Calculated properties

Within PBE, cubic BaO3Zr (started as Pm-3m) is found to have a cell parameter a of 4.236 Å, a crystallographic density D_x of 6.042 g/cm^3, an average nearest-neighbour interatomic distance of 2.293 Å and a shortest Zr–X distance (X any atom) of 2.118 Å. Measurements on it find a = 4.19 Å (cubic perovskite, 295 K, powder XRD) and a density of 6.24 g/cm³ (cubic perovskite).
Within PBE, CoSSb (P213) is found to have a m_e* of 4.03 m_0.
CN5Nb2Zr4 (P-3m1) was studied in r2SCAN, where its volume per atom equals 11.7 Å^3/atom.
rhodplumsite (Pb2Rh3S2) was studied in LDA, where its formation enthalpy equals -0.47 eV atom⁻¹.
Within r2SCAN, 4H-CSi (+2% uniaxial strain along [0001]) is found to have a static ε_r of 10.1. As measured, unstrained CSi (4H, P63mc) has a static permittivity of 9.7 (300 K).
ordered SrHf0.5Zr0.5O3 (P4/mcc) (+1.5% biaxial strain in the (001) plane) was studied in HSE06@PBE, where its theoretical band-gap energy equals 5.56 eV.
A 2D sheet of InTe (+1% biaxial strain in its plane) was studied in PET-OMat-S (machine-learned potential), where its min. optical phonon freq. at Γ (imag. as negative) equals 30.67 cm⁻¹.
Within SevenNet-l3i5 (machine-learned potential), CrHf3N4 (Pm-3m) is found to have a formation enthalpy of -1.44 eV atom⁻¹.
Within PBE, MgO (Fm-3m) is found to have a formation enthalpy of -2.69 eV atom⁻¹. Measurements on MgO (Fm-3m) find a formation enthalpy of -601.6 kJ/mol.
MoN2Zr (P-3m1) was studied in SevenNet-l3i5 (machine-learned potential), where its elastic constant C44 equals 110.3 GPa, its Poisson's ratio from the Hill-averaged bulk and shear moduli equals 0.380, its isotropic aggregate V_P equals 7.586 km s⁻¹, its transverse sound velocity v_t of the polycrystalline aggregate equals 3.343 km s⁻¹ and its θ_D from elastic constants equals 499.1 K.
Within PET-OMat-S (machine-learned potential), PbSi4C5 (R3m) (+1% uniaxial strain along [0001]) is found to have an elastic strain energy of 1.496 meV per atom and a uniaxial stress (tension positive) of 3.996 GPa.
Within PBE+U, Ba2Mn5Ge3O18 (P-6) is found to have a theoretical k-mesh bandgap (can be wider than the actual bandgap, values under 0.1 eV given as 0) of 0.54 eV.
CdI2-type Se2Sn (+1% uniaxial strain along [1-100]) was studied in rev-vdW-DF2, where its elastic strain energy equals 0.662 meV per atom and its uniaxial stress (tension positive) equals 0.786 GPa.
Al4P3As (R3m) (+0.5% uniaxial strain along [11-20]) was studied in PET-OMAD-S+D3(BJ) (machine-learned potential), where its volume per atom equals 20.6 Å^3/atom.
Within LDA, Mg2S6SeZn5 (R3m) is found to have a m_e* of 0.16 m_0.
Within PBE+D3(BJ), CdGeO4Zn (Imma) (on the lattice of CdZnSiO4) is found to have a theoretical direct band gap of 0.785 eV.
Within PBEsol, ordered HgSe0.25Te0.5S0.25 (P1) is found to have a volume per atom of 30.8 Å^3/atom.
Within PBEsol, RuNi (P3m1) is found to have a N(E) within ~0.2 eV of E_F of 1.302 states/eV per atom.
Within optB86b-vdW, Mn6ScSn6 (P6/mmm) (spins ferromagnetic) is found to have a N(E) within ~0.4 eV of E_F of 0.552 states/eV per atom, a spin polarisation near the Fermi level of -15.08 % and a maximum atom-resolved spin moment of 2.244 Bohr magnetons. Experiment gives Mn6ScSn6 (P6/mmm) an ordered moment of 2.19 μB (for Mn, 2 K, neutron diffraction).
InN7Sc6 (C2/m) was studied in r2SCAN+rVV10, where its volume per atom equals 11.5 Å^3/atom.
Within r2SCAN, B2 AlRu (Pm-3m) (remark: without LO-TO splitting) is found to have a maximum zone-center phonon frequency (no LO-TO splitting) of 325 cm⁻¹.
Within PBEsol, FeO6Sb2Sc (R3m) is found to have a net spin moment of 0.50 μ_B/atom.
Within PBEsol, anatase O2Ti (+1.5% biaxial strain in the (100) plane) is found to have a volume per atom of 11.5 Å^3/atom. In the lab, unstrained O2Ti (I41/amd) shows a volume of 11.37 Å³/atom (298 K, diffraction).
Within PBE+D3, hcp Au (P63/mmc) (+1.6% biaxial strain in the (11-20) plane, other dimensions held) is found to have a min. optical phonon freq. at Γ (imag. as negative) of 21.60 cm⁻¹.
CNNbTi (P4/mmm) was studied in MS2, where its theoretical band-gap energy equals 0.00 eV.
Within PBE, a 2D sheet of ordered CdS0.5Se0.5 (remark: doubtful) is found to have an ionisation energy of 4.88 eV.
Al2CuO4Tl (P-6m2) was studied in HSE06+D3(BJ)-ATM, where its maximum atom-resolved spin moment equals 0.215 Bohr magnetons.
Within PBE, AlB2Fe2 (Cmmm) (-0.8% biaxial strain in the (001) plane) is found to have a N(E) within ~0.2 eV of E_F of 0.370 states/eV per atom, a spin polarisation near the Fermi level of -2.01 %, a maximum atom-resolved spin moment of 1.375 Bohr magnetons, an elastic strain energy of 1.594 meV per atom and an average in-plane normal stress (+ tensile, − compressive) of -3.627 GPa. When unstrained AlB2Fe2 (Cmmm) is measured, the ordered moment is 1.22 μB (for Fe, 5 K, SQUID saturation magnetization per Fe atom).
A 2D sheet of AlN was studied in MS2, where its theoretical direct band gap equals 4.007 eV.
Within PBEsol, LuAg2In (Fm-3m) is found to have a formation enthalpy of -0.38 eV atom⁻¹.
MgO3Sn (R3c) (-3% uniaxial strain along [0001]) was studied in PBEsol, where its min. optical phonon freq. at Γ (imag. as negative) equals 192.0 cm⁻¹.
ordered W0.5Mo0.5SSe (P-6m2) (at 6 GPa) was studied in GFN1-xTB (tight binding), where its theoretical direct band gap equals 0.907 eV. As measured, W0.5Mo0.5SSe (alloy, P63/mmc) has an optical gap of 1.74 eV (nanostructure, UV-Vis absorbance).